Simulation summary

DFT (r2SCAN) gives CuHfO3 (P21) a maximum on-site magnetic moment of 0.61 Bohr magnetons, a magnetization of 0.00 T and an energy gain of the FM state over the most stable alternative spin configuration of -66 meV per magnetic atom.

hybrid DFT (HSE06) gives Fe2O3 (Cmc21) a maximum on-site magnetic moment of 3.66 Bohr magnetons, a magnetization of 0.00 T and an energy gain of the FM state over the most stable alternative spin configuration of -332 meV per magnetic atom. Measurements on Fe2O3 (R-3c) find an ordered moment of 4.22 μB (powder, for Fe, neutron diffraction). Measurements on Fe2O3 (γ (maghemite)) find a saturation magnetisation of 0.524 T.

DFT (r2SCAN) predicts that LaVMn2 (R-3m) has a maximum on-site magnetic moment of 3.53 Bohr magnetons, a magnetization of 0.53 T and an abs(P(E_F)) of 26 %.

DFT (r2SCAN) predicts that FeCo2 (I4/mmm) has a maximum on-site magnetic moment of 2.99 Bohr magnetons, a magnetization of 2.26 T, an abs(P(E_F)) of 58 % and an energy gain of the FM state over the most stable alternative spin configuration of 239 meV per magnetic atom.

DFT (r2SCAN) predicts that CrWN2 (P-3m1) has a maximum on-site magnetic moment of 2.15 Bohr magnetons, a magnetization of 0.00 T, an abs(P(E_F)) of 0.00 % and an energy gain of the FM state over the most stable alternative spin configuration of -261 meV per magnetic atom.

DFT (r2SCAN) predicts that YCr (Pbcm) (remark: the magnetic order is undecided) has a maximum on-site magnetic moment of 3.23 Bohr magnetons, a magnetization of 0.16 T and an abs(P(E_F)) of 4 %.

r²SCAN+U predicts that HfTi3O5 (Cm) has a maximum on-site magnetic moment of 1.15 Bohr magnetons and a magnetization of 0.00 T.

DFT (r2SCAN) predicts that Sr2Fe2Rh3B4 (Fmmm) has a maximum on-site magnetic moment of 1.41 Bohr magnetons, a magnetization of 0.20 T, an abs(P(E_F)) of 33 % and an energy gain of the FM state over the most stable alternative spin configuration of 5 meV per magnetic atom.